According to PW91, PtNi (R-3m) has a DOS near EF (about ±0.2 eV) of 1.402 states/eV per atom, an average Fermi velocity of 3.442 10⁵ m/s, an electron spin polarization in an energy window around EF of -62.38 % and a highest spin moment of any atom of 0.776 μ_B. As measured, Ni0.5Pt0.5 (alloy, Fm-3m) has an ordered moment of 0.28 μB (for Ni, magnetic diffuse neutron scattering).
According to DFT (PBEsol), Mg3ZnO4 (Pm-3m) has an E_form of -2.41 eV/atom.
At the PET-OMat-S (machine-learned potential) level, MgPb2S2Se (#44) shows an average volume per atom of 25.2 Å3/atom.
According to DFT (PBEsol), Zr3ZnN (#63) (remark: doubtful: it includes the strain energy of another functional's geometry) has an E_form of -1.00 eV/atom.
At the r2SCAN meta-GGA level, Ba2ZrNbO6 (#225) shows an average volume per atom of 14.3 Å3/atom.
At the DFT (PBE) level, Cu2ScAlO4 (#12) shows an E_form of -2.18 eV/atom.
At the PET-OMAD-S (machine-learned potential) level, ordered CsCl0.5Br0.5 (#99) shows a single-crystal elastic constant C44 of 7.86 GPa.
At the DFT (PBEsol) level, In4N2PSb (#8) shows an E_form of 0.21 eV/atom.
At the EAM (force field) level, CoNiAl2 (P4/mmm) (+1.2% biaxial strain in the (100) plane) shows a strain energy Es of 2.266 meV atom⁻¹ and a mean in-plane stress σ∥ (positive = tensile) of 2.619 GPa.
According to DFT-LDA, MgAuF3 (Pm-3m) (on the lattice of MgHgF3) has a DOS near EF (about ±0.2 eV) of 0.784 states/eV per atom.
At the TPSS level, a 2D slab of C (+1% biaxial strain in its plane) shows a calculated band gap of 0.00 eV.
According to DFT (PBE), Mg3ZnSe4 (Cmmm) (remark: doubtful) has an orientationally averaged effective hole mass (harmonic average) of 0.581 m0.